Compound & Symmetry & Case & Theory & Remark & Result & measured \\
\hline
zinc-blende BP & F-43m & (110) surface, 6.4 Å film & AM05 & - & ionization energy 5.6 eV & - \\
PTe3Zn & C2/m, no. 12 & 2D slab, 1 ML & PBE+D3(BJ) & - & formation energy 0.1 eV per atom & - \\
AgMg2 & P6_3/mmc, no. 194 & - & DFT (PBEsol) & - & bulk modulus 36 GPa & - \\
ordered Mg0.5Zn0.5Te & R3m, no. 160 & (11-20)-oriented surface, 8.8 Å thick film & DFT (PBEsol) & - & ionization energy 5.5 eV & - \\
L21 Fe2SnTi & - & (110)-oriented surface, 6.3 Å thick film & DFT (PBEsol) & - & magnetic moment 0.5 μB per atom & - \\
Mg3Li2Au & P-3m1 & (10-10) surface, 16.1 Å film & DFT (PBEsol) & - & surface energy 0.9 J/m² & - \\
Hf2Zr3N5 & C2/m & - & DFT (PBEsol) & - & formation energy -1.9 eV per atom & - \\
Al8C3N4 & R-3m & - & DFT (PBEsol) & - & density of states within about 0.4 eV of the Fermi level 0.095 states/eV per atom & - \\
Al4Ti & R-3m, no. 166 & (11-20)-oriented surface, 7.3 Å thick film & DFT (PBEsol) & doubtful: it includes the strain energy of another functional's geometry & surface energy 1.3 J/m² & - \\
cubic Ag2O & Pn-3m & Cl substituting for O, 1 in 8 & DFT (PBE) & doubtful & substitution energy 0.9 eV & - \\
TiPtSiGe & Pmc21 & - & PET-OMAD-S (machine-learned potential) & doubtful: it relaxed to a cell whose proportions differ from the given one's by over 8% & bulk modulus 148 GPa & - \\
ordered In0.6Ga0.4 & I4/mmm, no. 139 & (100)-oriented surface, 5.1 Å thick film & DFT (PBE) & - & calculated band gap 0.0 eV & - \\
O3SZr2 & Pmn2_1, no. 31 & - & r2SCAN meta-GGA & - & density 6.017 g/cm³; mean distance to the nearest neighbour 2.244 Å; lattice constant a 3.259 Å; lattice constant b 6.204 Å; lattice constant c 7.166 Å; mean distance from O to its 3 nearest neighbours 2.221 Å & - \\
MnPtSb & F-43m, no. 216 & neutral interstitial antimony (Sb_i), 24-atom supercell, referenced to the pure elements & r2SCAN meta-GGA & doubtful: it includes the strain energy of another functional's geometry & formation energy 2.4 eV & - \\
CuAgI2 & P-4m2 & - & DFT (PBE) & - & volume 32 Å³ per atom & - \\
AlCu & P-6m2, no. 187 & (11-20)-oriented surface, 11.0 Å thick film & DFT (PBE) & - & density of states within about 0.2 eV of the Fermi level 0.280 states/eV per atom & - \\
Al2As2InSb & Imm2, no. 44 & - & r2SCAN meta-GGA & - & lattice constant a 4.207 Å; lattice constant b 4.234 Å; lattice constant c 17.95 Å & - \\
As4LaSr2Ta & C2/m, no. 12 & - & r2SCAN meta-GGA & doubtful: it includes the strain energy of another functional's geometry & formation energy -1.2 eV per atom & - \\
hexagonal B2Re & P6_3/mmc, no. 194 & - & r2SCAN meta-GGA & - & lattice constant a 2.907 Å; lattice constant c 7.471 Å & a = 2.899 Å (hexagonal B2Re, synchrotron powder XRD) \\
AsGa & I-4m2, no. 119 & neutral interstitial gallium (Ga_i), (001)-oriented, in-plane biaxial strain of -3%, supercell size 32 atoms & DFT (PBEsol) & - & largest shift of a host atom 0.191 Å & - \\
ordered NiCl1.5Br0.5 & C2/m, no. 12 & 2D slab, 1 ML & r²SCAN+rVV10 & - & largest spin moment on one atom 1.569 μB & - \\
NiAs-type CuSn & - & (10-10)-oriented surface, 10.7 Å thick film & r2SCAN meta-GGA & - & work function 4.5 eV & - \\
ordered CdSe0.5Te0.5 & P3m1, no. 156 & (11-20)-oriented surface, 4.4 Å thick film & HSE06+D3(BJ) & - & calculated smallest direct gap 3.092 eV & - \\
rutile-type O2Zr & - & oxygen-site nitrogen (N_O), 1/16 substitution & HSE06@PBE & - & calculated widest gap near the Fermi level 2.611 eV; calculated gap between filled and empty levels 2.264 eV; net spin moment of the cell 1 μB; largest spin moment on one atom 0.258 μB & undoped O2Zr (phase not stated): band gap 5.8 eV (indirect) \\